DFT results

formula; space group; system; theory; remark; result; measured
gray tin (tin); -; -; PBEsol; -; density of states within about 0.4 eV of the Fermi level 0.112 states/eV per atom; -
hexagonal Laves phase TiFe2; -; -; PBEsol; -; "density of states within about 0.4 eV of the Fermi level 1.308 states/eV per atom; spin polarisation near the Fermi level -10.09 %; largest spin moment on one atom 0.909 μB"; ordered moment = 1.4 μB (for Fe, the largest, on the 6h site, at 4 K)
VMnAlC; #187; -; PBE; -; "density of states within about 0.4 eV of the Fermi level 0.736 states/eV per atom; spin polarisation near the Fermi level 4.22 %; largest spin moment on one atom 1.308 μB"; -
A15 Mo3Al; -; -; PBEsol; -; density of states within about 0.4 eV of the Fermi level 0.429 states/eV per atom; -
Ru4PdNi3Si4; #6; neutral palladium on the silicon site (next to 2 Ni, 2 Pd and 5 Ru), 24-site supercell; r2SCAN; -; density of states within about 0.4 eV of the Fermi level 0.763 states/eV per atom; -
TaVN2; P-6m2; -; revTPSS; doubtful: the average over energy may be far from the value at the Fermi level itself, and can even change the other way; density of states within about 0.4 eV of the Fermi level 0.132 states/eV per atom; -
NiAs-type zirconium monotelluride; -; lead incorporated on the zirconium sublattice, on 1 of 18 sublattice sites; PBEsol; -; density of states within about 0.4 eV of the Fermi level 0.496 states/eV per atom; -
iridium oxide; #136; neutral oxygen vacancy, 24-site supercell; LDA; -; density of states within about 0.4 eV of the Fermi level 0.473 states/eV per atom; -
NbWSSe3; Pmm2; neutral W vacancy (next to 2 S and 4 Se), 24-atom cell; r2SCAN; -; density of states within about 0.4 eV of the Fermi level 0.428 states/eV per atom; -
Li2FeCoP2; #115; -; LDA; -; density of states within about 0.4 eV of the Fermi level 0.322 states/eV per atom; -
Hf4TiN5; #166; -; MS2; -; density of states within about 0.4 eV of the Fermi level 0.337 states/eV per atom; -
Ta3Pb; #223; hafnium incorporated on the tantalum sublattice, on 1 of 24 sublattice sites; PBE; doubtful; density of states within about 0.4 eV of the Fermi level 0.914 states/eV per atom; -
ThTiB4; Cmmm; neutral Ti vacancy, 24-atom cell; PBEsol; -; density of states within about 0.4 eV of the Fermi level 0.356 states/eV per atom; -
Pt8Ge3Si5; Cm; As substituting for Si (next to 6 Pt and 2 Si), 6.67% As; r2SCAN; -; density of states within about 0.4 eV of the Fermi level 0.253 states/eV per atom; -
Ge3Bi2Te6; #8; aluminum incorporated on the germanium sublattice (site 2 of 3), on 1 of 9 sublattice sites; LDA; -; density of states within about 0.4 eV of the Fermi level 0.234 states/eV per atom; -
rock-salt ZrC; Fm-3m; -; PBEsol; -; "density of states within about 0.4 eV of the Fermi level 0.159 states/eV per atom; shear modulus (Hill average) 170.5 GPa; Young's modulus (Hill average) 412.6 GPa; elastic constant C11 497.1 GPa; elastic constant C12 106.9 GPa; elastic constant C44 155.9 GPa"; shear modulus = 162 GPa (298 K), Young's modulus = 400 GPa (298 K), C11 = 472 GPa (rock salt, single crystal), C12 = 98.7 GPa (single crystal, 298 K, carbon-deficient, ZrC0.89 to ZrC0.94), C44 = 159.3 GPa (single crystal, 298 K, carbon-deficient, ZrC0.89 to ZrC0.94)